DFT results

HSE06, as a correction to r2SCAN+rVV10 run on (001) Li2Cr2O7 surface (space group #62) (remark: about 0.4 eV less on a face of like energy) finished: E_vac − E_VBM (HSE06) = 9.27 eV, hybrid-functional (HSE06) electron affinity at the most stable facet = 5.13 eV
r²SCAN run on HfGe (space group #141) finished: bulk modulus = 137 GPa
r²SCAN run on Ta (space group #51) finished: volume per atom = 18 Å³/atom; vs measured: Ta (P-421m): volume = 18.41 Å³/atom (diffraction)
GGA-PBEsol run on hcp Mg (space group #194) finished: bulk modulus = 38 GPa; vs measured: bulk modulus = 34 GPa (polycrystal, 298 K, approximate)